Calculated properties

We ran r2SCAN+rVV10 on KYb3Si5 [Cmcm] (remark: the magnetic order is undecided) and found that its largest local moment is 0.25 μ_B, its magnetisation μ_0M is 0.00 T, its magnitude of the spin polarization at the Fermi level is 0.0 % and its min(E_non-FM) − E_FM is -3 meV per magnetic atom.

When monoclinic strontium indium nitride (Sr2InN) [#6] is calculated with r2SCAN+rVV10, the largest local moment is 0.03 μ_B, the magnetisation μ_0M is 0.02 T and the magnitude of the spin polarization at the Fermi level is 11 %.

We ran r2SCAN meta-GGA on UAsTe [I4/mmm] (remark: the magnetic order is undecided) and found that its largest local moment is 2.34 μ_B, its magnetisation μ_0M is 0.36 T, its magnitude of the spin polarization at the Fermi level is 76 % and its min(E_non-FM) − E_FM is 3 meV per magnetic atom. In experiments on UAsTe (I4/mmm), the ordered moment is 1.59 μB (for U, at liquid helium temperature, by neutron diffraction) and the saturation moment per atom is 0.43 μB (magnetization).

When BaFeO3 [P-3m1] is calculated with r2SCAN+U, the largest local moment is 3.89 μ_B, the magnetisation μ_0M is 0.00 T and the min(E_non-FM) − E_FM is -96.2 meV per magnetic atom. Experiment gives BaFeO3 (cubic perovskite, Pm-3m) a saturation moment per atom of 0.7 μB (powder, in a saturating field, magnetisation).

When Ra2FeNbO6 [R-3m] is calculated with r2SCAN meta-GGA, the largest local moment is 3.76 μ_B, the magnetisation μ_0M is 0.00 T and the min(E_non-FM) − E_FM is -254 meV per magnetic atom.

When orthorhombic intermetallic V2RhIr [#38] is calculated with r2SCAN meta-GGA (remark: the magnetic order is undecided), the largest local moment is 0.37 μ_B, the magnetisation μ_0M is 0.00 T, the magnitude of the spin polarization at the Fermi level is 0.0 % and the min(E_non-FM) − E_FM is -2 meV per magnetic atom.

When rhombohedral intermetallic Gd2Ni [#166] is calculated with r2SCAN meta-GGA, the largest local moment is 7.16 μ_B, the magnetisation μ_0M is 0.00 T, the magnitude of the spin polarization at the Fermi level is 0.0 % and the min(E_non-FM) − E_FM is -9.8 meV per magnetic atom.

We ran r2SCAN meta-GGA on rhombohedral lithium strontium aluminum phosphide (Li3Sr3Al2P2) [#160] and found that its largest local moment is 0.06 μ_B, its magnetisation μ_0M is 0.03 T, its magnitude of the spin polarization at the Fermi level is 31 % and its min(E_non-FM) − E_FM is 5.6 meV per magnetic atom.

When orthorhombic lanthanum aluminum germanide (La2AlGe) [#59] is calculated with DFT (PBE), the largest local moment is 0.12 μ_B, the magnetisation μ_0M is 0.03 T, the magnitude of the spin polarization at the Fermi level is 3 % and the min(E_non-FM) − E_FM is 9.1 meV per magnetic atom.

When Os2FeSi [Fm-3m] is calculated with r2SCAN meta-GGA, the largest local moment is 3.19 μ_B, the magnetisation μ_0M is 0.91 T, the magnitude of the spin polarization at the Fermi level is 81 % and the min(E_non-FM) − E_FM is 19 meV per magnetic atom.

When VGa4 [Im-3m] is calculated with r2SCAN meta-GGA, the largest local moment is 0.61 μ_B, the magnetisation μ_0M is 0.10 T, the magnitude of the spin polarization at the Fermi level is 31 % and the min(E_non-FM) − E_FM is 2 meV per magnetic atom.

When hexagonal strontium manganese iron oxide (Sr2MnFeO6) [#187] is calculated with r2SCAN+U (remark: the magnetic order is undecided), the largest local moment is 3.50 μ_B, the magnetisation μ_0M is 0.68 T, the magnitude of the spin polarization at the Fermi level is 100 % and the min(E_non-FM) − E_FM is 1 meV per magnetic atom.

When trigonal europium lead arsenide (EuPb2As2) [#164] is calculated with DFT (PBE), the largest local moment is 6.74 μ_B, the magnetisation μ_0M is 0.52 T, the magnitude of the spin polarization at the Fermi level is 46 % and the min(E_non-FM) − E_FM is 1 meV per magnetic atom.

When rhombohedral vanadium molybdenum sulfide (V2Mo5S13) [#146] is calculated with DFT-LDA, the largest local moment is 1.52 μ_B, the magnetisation μ_0M is 0.00 T, the magnitude of the spin polarization at the Fermi level is 0.0 % and the min(E_non-FM) − E_FM is -4 meV per magnetic atom.

We ran r2SCAN meta-GGA on trigonal intermetallic CoNi2Al3 [#164] and found that its largest local moment is 1.16 μ_B, its magnetisation μ_0M is 0.00 T, its magnitude of the spin polarization at the Fermi level is 0.0 % and its min(E_non-FM) − E_FM is -18 meV per magnetic atom.

When tetragonal neptunium tin germanide (NpSn2Ge) [#123] is calculated with r2SCAN meta-GGA, the largest local moment is 3.69 μ_B, the magnetisation μ_0M is 0.00 T, the magnitude of the spin polarization at the Fermi level is 0.0 % and the min(E_non-FM) − E_FM is -107.8 meV per magnetic atom.

We ran r2SCAN meta-GGA on tetragonal intermetallic U2RhGa8 [#123] and found that its largest local moment is 2.22 μ_B, its magnetisation μ_0M is 0.00 T, its magnitude of the spin polarization at the Fermi level is 0.0 % and its min(E_non-FM) − E_FM is -106 meV per magnetic atom.

When tetragonal chromium beryllium boride (Cr2BeB2) [#127] is calculated with DFT (PBE), the largest local moment is 0.67 μ_B, the magnetisation μ_0M is 0.43 T, the magnitude of the spin polarization at the Fermi level is 38 % and the min(E_non-FM) − E_FM is 16 meV per magnetic atom.

When Ce2Cu2In [P4/mbm] is calculated with r2SCAN meta-GGA (remark: the magnetic order is undecided), the largest local moment is 0.94 μ_B, the magnetisation μ_0M is 0.00 T, the magnitude of the spin polarization at the Fermi level is 0.0 % and the min(E_non-FM) − E_FM is -2 meV per magnetic atom.

When tetragonal intermetallic Dy5Pd2Cd [#140] is calculated with r2SCAN meta-GGA (remark: 4f moments left out; the magnetic order is undecided), the largest local moment is 0.03 μ_B, the magnetisation μ_0M is 0.03 T, the magnitude of the spin polarization at the Fermi level is 1 % and the min(E_non-FM) − E_FM is 3 meV per magnetic atom.

When hexagonal cerium osmium iodide (Ce2Os2I) [#187] is calculated with r2SCAN meta-GGA (remark: the magnetic order is undecided), the largest local moment is 1.06 μ_B, the magnetisation μ_0M is 0.25 T, the magnitude of the spin polarization at the Fermi level is 17 % and the min(E_non-FM) − E_FM is 1.2 meV per magnetic atom.

We ran r2SCAN meta-GGA on Ti5Ga3 [P63/mcm] and found that its largest local moment is 0.47 μ_B, its magnetisation μ_0M is 0.16 T, its magnitude of the spin polarization at the Fermi level is 44 % and its min(E_non-FM) − E_FM is 8 meV per magnetic atom.

We ran r2SCAN meta-GGA on cubic intermetallic MgNi2 [#227] and found that its largest local moment is 0.33 μ_B, its magnetisation μ_0M is 0.18 T, its magnitude of the spin polarization at the Fermi level is 34 % and its min(E_non-FM) − E_FM is 5 meV per magnetic atom.

We ran r2SCAN+rVV10 on hexagonal strontium copper silicide (Sr2CuSi) [#194] (remark: the magnetic order is undecided) and found that its largest local moment is 0.02 μ_B, its magnetisation μ_0M is 0.02 T and its magnitude of the spin polarization at the Fermi level is 5 %.